Formula & Space group & System & Theory & Remark & Result & experiment \\
\hline
W2TiC2Si & Cm & - & hybrid DFT (HSE06) & doubtful: it includes the strain energy of another functional's geometry & E$_{form}$ 0.00 eV per atom & - \\
MgS$_2$ & Pa$\bar{3}$ & biaxial ε$_∥$ = +2%, (001) plane & DFT (PBEsol) & - & softest optical mode frequency at q = 0 (negative if unstable) 111.9 cm⁻¹; mean phonon thermal conductivity κ$_{ph}$ at a temperature of 300 K 8.438 W/(m K); Tr(κ$_L$)/3 at 300 K with zero isotopic mass variance 8.595 W/(m K) & - \\
Cu$_2$In$_3$ & P$\bar{3}$m1 & at the lattice parameters of Ni$_2$In$_3$ & hybrid DFT (HSE06) & - & softest optical mode frequency at q = 0 (negative if unstable) 91.44 cm⁻¹ & - \\
Y$_6$Al$_2$N & Fm$\bar{3}$m & - & optB88-vdW & - & calculated bandgap energy 0.00 eV & - \\
NaAg$_3$SiSe$_4$ & P$\bar{4}$3m & at the lattice parameters of NaAg$_3$TiSe$_4$ & GW (G₀W₀@HSE06) & - & calculated minimum direct band gap 1.821 eV & - \\
PdAgO$_2$ & C2/m & - & DFT (PBEsol) & without LO-TO splitting & maximum zone-center phonon frequency (no LO-TO splitting) 633 cm⁻¹ & - \\
Cu$_7$Ge & Fm$\bar{3}$m & - & r2SCAN+SOC & - & atomic volume 11.9 Å³/atom & - \\
Sc$_2$HfAlC & P4/mmm & - & PET-OMat-S (machine-learned potential) & - & frequency of the highest optical mode at Γ in the computed cell 589.0 cm⁻¹ & - \\
PtCu$_3$ & C2/m & - & DFT (r2SCAN) & - & DOS within ~0.2 eV of E$_F$ 0.336 states/eV per atom; average electron speed at the Fermi level 7.234 10⁵ m/s & - \\
Ti$_3$WSSe$_7$ & Pm & - & r2SCAN+rVV10 & - & E$_{form}$ -1.03 eV per atom & - \\
BiSCl & P3m1 & - & rVV10 & - & softest optical mode frequency at q = 0 (negative if unstable) 98.92 cm⁻¹ & - \\
Mo$_3$Ag$_2$Cu$_3$ & Amm2 & - & hybrid DFT (HSE06) & doubtful: it includes the strain energy of another functional's geometry & E$_{form}$ 0.51 eV per atom & - \\
Ge$_9$C$_5$ & R3m & - & DFT (r2SCAN) & - & E$_{form}$ 0.47 eV per atom & - \\
Cs2BaH4 & I4/mmm & - & DFT (r2SCAN) & - & conduction-band effective mass 0.75 m₀ & - \\
Ag$_3$RbS$_2$ & P$\bar{4}$m2 & at 0.5 gigapascals & hybrid DFT (HSE06) & - & softest optical mode frequency at q = 0 (negative if unstable) -73.51 cm⁻¹ & - \\
MgMo$_2$Au$_3$ & P4/mmm & - & optB88-vdW & - & calculated bandgap energy 0.00 eV & - \\
α-SnS & Pnma & -0.75% uniaxial strain parallel to [010] & SCAN+rVV10 & - & uniaxial normal stress (compression negative) -0.761 GPa & - \\
LaAu2Si2 & Fmmm & - & hybrid DFT (HSE06) & - & DOS within ~0.4 eV of E$_F$ 0.208 states/eV per atom; frequency of the highest optical mode at Γ in the computed cell 418.1 cm⁻¹ & - \\
TiIrRhPt & Pmmm & - & vdW-DF3-opt2 & - & DOS within ~0.2 eV of E$_F$ 0.499 states/eV per atom; average electron speed at the Fermi level 5.300 10⁵ m/s & - \\
ZrTiTe$_4$Br$_4$ & C2 & - & BEEF-vdW & - & direction-averaged hole mass m$_h$ (harmonic mean) 1.607 m₀ & - \\
Zn2OCl2 & P-3m1 & - & SevenNet-0+D3(BJ) (machine-learned potential) & - & E$_{form}$ -1.22 eV per atom & - \\
TiHf$_2$S$_4$Se$_2$ & P$\bar{3}$m1 & - & rVV10 & - & softest optical mode frequency at q = 0 (negative if unstable) -51.66 cm⁻¹ & - \\
BAl$_2$P$_2$As & I$\bar{4}$m2 & - & PBEsol+D3(BJ) & - & atomic volume 17.6 Å³/atom & - \\
RbKZn$_2$F$_6$ & Fm$\bar{3}$m & - & mBJ & - & conduction-band effective mass 0.55 m₀ & - \\
Zn4SSe2Te & Cm & - & DFT (r2SCAN) & - & calculated bandgap energy 1.57 eV & - \\
Cr$_2$S$_3$Se & P3m1 & at 6 gigapascals & r2SCAN+D3(BJ) & - & softest optical mode frequency at q = 0 (negative if unstable) 46.95 cm⁻¹ & - \\
Ac$_4$N$_2$O$_2$BrCl & Cm & - & MACE-MPA-0 (machine-learned potential) & - & E$_{form}$ -2.44 eV per atom & - \\
CaRu$_2$P$_2$ & I4/mmm & at the lattice parameters of YbRu$_2$P$_2$ & HISS & - & calculated bandgap energy 0.00 eV & - \\
K2CdGeS4 & I-4 & - & SCAN & - & E$_{form}$ -1.00 eV per atom & - \\
Sn$_3$Pt$_2$S$_8$Se$_2$ & P3m1 & -1.5% uniaxial strain parallel to [11$\bar{2}$0] & r2SCAN+rVV10+SOC & - & atomic volume 21.8 Å³/atom & - \\
hexagonal VB$_2$ & - & +3% uniaxial strain parallel to [0001] & MACE-MPA-0 (machine-learned potential) & - & softest optical mode frequency at q = 0 (negative if unstable) 420.8 cm⁻¹ & - \\
SrO & P6$_3$/mmc & hexagonal wurtzite as starting point & DFT (PBEsol) & without LO-TO splitting & maximum zone-center phonon frequency (no LO-TO splitting) 317 cm⁻¹ & SrO (Fm-3m): highest zone-centre phonon = 224.2 cm⁻¹ (TO mode) \\